Simulation summary

Formula; Space group; System; Method; Remark; Result; experiment
Al5 Cu1 Nb1 Ti1; #123; -; DFT-LDA; doubtful: it includes the strain energy of another functional's geometry; enthalpy of formation -0.27 eV/atom; -
rock-salt tungsten mononitride; -; -; GGA-PBEsol; -; "N(E) within ~0.2 eV of EF 0.636 states/eV per atom; mean Fermi speed 8.414 10⁵ m/s; total energy with respect to the WC structure type 401.7 meV atom⁻¹"; -
Al2TeSe4; I4/m; -; r2SCAN meta-GGA; -; "lowest q = 0 optical phonon frequency ν_opt (minus sign if imaginary) 91.37 1/cm; Tr(κL)/3 at 300 K 4.454 W/m-K; basal-plane (⊥ c) lattice thermal conductivity at T = 300 K 3.704 W/m-K; phonon thermal conductivity along the c-axis at 300 K 5.954 W/m-K; lattice thermal conductivity (κxx + κyy + κzz)/3 at 300 K with one isotope per element 4.556 W/m-K"; -
antimony sesquioxide; #56; -; GGA-PBEsol; -; V/N 16.4 Å3/atom; volume 16.50 Å³/atom (diffraction)
Rb2YScS4; P-3m1; -; LDA (VWN); -; me* 0.73 mₑ; -
Ti2Se; P63/mmc; on the lattice of Ti2S; MACE-MPA-0 (machine-learned potential); without LO-TO splitting; top zone-centre optical mode 347 1/cm; -
AcCuSeO6; P312; on the lattice of AcCuTeO6; r2SCAN meta-GGA; -; lowest q = 0 optical phonon frequency ν_opt (minus sign if imaginary) 90.25 1/cm; -
K2 Pt1 Se2; #71; same cell size and shape as K₂PtS₂; r2SCAN meta-GGA; -; "mean nearest-neighbour (NN) spacing 2.767 Å; mean bond length between the Se site and its 2 nearest neighbours 2.454 Å"; -